Calculated properties

At the MEAM (force field) level, MnFeCo₂ (No. 119) (remark: not the ground state) shows an elastic stiffness coefficient c44 of 91.59 GPa, a Hill-averaged Poisson ratio of 0.347, a longitudinal sound velocity vl (polycrystalline) of 5.823 km s⁻¹, a polycrystalline shear wave velocity of 2.822 km s⁻¹ and a Debye temperature from elastic constants of 418.9 K.
At the PBE level, MnFeP₈ (No. 9) shows a net magnetization of 0.10 μ_B/atom.
Measurements on MoSSe (P3m1) find an optical gap of 1.78 eV (film, 1 layer, 0 K, photoluminescence of the neutral exciton). According to r2SCANh, MoSSe (No. 164) has a calculated E_gap of 1.23 eV.
At the PBEsol level, Zn2InAl3O8 (R-3m) shows a B0 of 181 GPa.
At the PBE level, ReCoB (No. 62) shows a largest on-site spin moment of 0.000 μB.
According to SevenNet-0 (machine-learned potential), BaPbZrSnO₆ (No. 99) has a mean atomic volume of 14.8 Å^3/atom.
According to Stillinger-Weber (force field), Zn₂SeTe (No. 115) (uniaxial strain ε = +2% along [110]) has a mean atomic volume of 25.8 Å^3/atom.
According to PBEsol, SnGeO4 (Cmmm) (+1% biaxial strain in the (001) plane) (remark: without LO-TO splitting) has a top zone-centre optical mode of 755 cm⁻¹.
At the PBE level, HfZrS₄ (No. 166) (remark: doubtful: it includes the strain energy of another functional's geometry) shows an E_f of -1.36 eV/atom.
At the PET-MAD-S 1.6 (machine-learned potential) level, Hg₃Se₂ (No. 113) shows a mean atomic volume of 29.5 Å^3/atom.
At the PBEsol level, CaCd2 (I4/mmm) shows a mass density of 6.020 g cm⁻³, a mean nearest-neighbor separation of 3.069 Å, an a-axis length of 3.620 Å, a c of 11.15 Å and a mean distance between the cadmium site and the 13 closest atoms of 3.306 Å.
According to r2SCAN, HfWO₄ (No. 65) (uniaxial strain ε = -1% along [001]) has a largest W–ligand distance in the first coordination shell of 2.059 Å and an average Poisson strain of 0.373 %.